Computed values

GeSi3O8 [Immm] (-1.5% biaxial strain in the (010) plane) was studied in HSE06@PBE, where its calculated smallest direct gap equals 6.386 eV.

Within HSE03, La2ZnTiO6 [R-3] (-3% biaxial strain in the (0001) plane) is found to have a calculated smallest direct gap of 4.458 eV. Measurements on unstrained La2ZnTiO6 (P21/c) find a band gap of 3.9 eV (powder, diffuse reflectance).

SrZrO3 [P4mm] was studied in HSE06@PBE, where its calculated smallest direct gap equals 5.606 eV.

Within DFT-HSE06, Co$_3$GaSnS$_2$ [R-3m, rhombohedral] (remark: doubtful: the step to a band edge, which was taken from another method's bands, may not hold here) is found to have a calculated smallest direct gap of 0.727 eV.

ordered Sr$_{0.5}$Ca$_{0.5}$HfO$_3$ [P4/mmm, tetragonal] (with the lattice vectors of SrPbHf$_2$O$_6$) was studied in HSE06@PBE, where its calculated smallest direct gap equals 5.875 eV.

Within vdW-DF-C09, AlBNP [P-6m2, hexagonal] (with the lattice vectors of AlBNAs) (remark: doubtful: the gap is so narrow that the bands may be crossed or inverted) is found to have a calculated smallest direct gap of 0.451 eV.

GaBNP [P-6m2, hexagonal] (+2.4% strain along [11-20], no Poisson relaxation) was studied in DFT-r2SCAN, where its calculated smallest direct gap equals 0.661 eV.

Ga$_6$PAs$_5$ [Cm, monoclinic] (-0.75% biaxial strain parallel to (001)) was studied in HSE06@PBE, where its calculated smallest direct gap equals 1.202 eV.